DFT results

| Crystal | Symmetry | Method | Mean atomic volume [Å³ per atom] | experiment |
|---|---|---|---|---|
| layered perovskite potassium tetrafluoronickelate(II) | - | r2SCAN+rVV10 | 14.7 | volume = 15.06 Å³/atom (diffraction) |
| VFeCoGe | F-43m | r²SCAN | 11.7 | - |
| CrI2 | P-31c | r2SCAN+rVV10 | 31.8 | CrI2 (Cmc21): volume = 33.43 Å³/atom (diffraction) |
| MoGa4 | F-43m | r²SCAN | 16.7 | - |